Within DFT (r2SCAN), Ti7SiN8 in Fm-3m is found to have a bulk modulus of 290 GPa.
Within r²SCAN+U, CoAsO4 in I41md is found to have a bulk modulus of 246 GPa.
Within r²SCAN+rVV10, NaSrCd2GeBi in P-3m1 is found to have a bulk modulus of 41 GPa.
Within DFT (r2SCAN), the Ti-Mo-Fe compound Ti5Mo3Fe11 in P-6m2 is found to have a bulk modulus of 163 GPa.
When Zr2Gd2O7 (Fd-3m) is measured, the bulk modulus is 174 GPa (ultrasonic pulse-echo). pyrochlore Zr2Gd2O7 was studied in DFT (r2SCAN), where its bulk modulus equals 177 GPa.
the titanium aluminum antimonide Ti5AlSb2 in I4/mcm was studied in DFT (r2SCAN), where its bulk modulus equals 125 GPa.
When FeF3 (R-3c) is measured, the bulk modulus is 12 GPa (powder, high-pressure energy-dispersive X-ray diffraction). rhombohedral FeF3 in R-3c was studied in r²SCAN+U+rVV10, where its bulk modulus equals 34 GPa.
Within DFT (r2SCAN), Y2ScZrO5N in P-6m2 is found to have a bulk modulus of 171 GPa.
the manganese iron boride MnFe3B4 in Pm was studied in DFT (r2SCAN), where its bulk modulus equals 216 GPa.
Within DFT (r2SCAN), the titanium niobium boride TiNb3B8 in P6/mmm is found to have a bulk modulus of 289 GPa.
Within DFT (r2SCAN), the Fe-Co-Pt compound Fe6CoPt in Pm-3 is found to have a bulk modulus of 194 GPa.
Within DFT (r2SCAN), the sodium yttrium iridium hydride NaYIrH6 in F-43m is found to have a bulk modulus of 66 GPa.
the niobium vanadium antimonide Nb2V3Sb4 in C2/m was studied in DFT (r2SCAN), where its bulk modulus equals 76 GPa.
the vanadium nickel hydride V2NiH6 in I4/mmm was studied in DFT (r2SCAN), where its bulk modulus equals 139 GPa.
Within DFT (r2SCAN), SbAsS3 in P21/c is found to have a bulk modulus of 13 GPa.
MoRb10As14O2S2I2 in P1 was studied in DFT (r2SCAN), where its bulk modulus equals 10 GPa.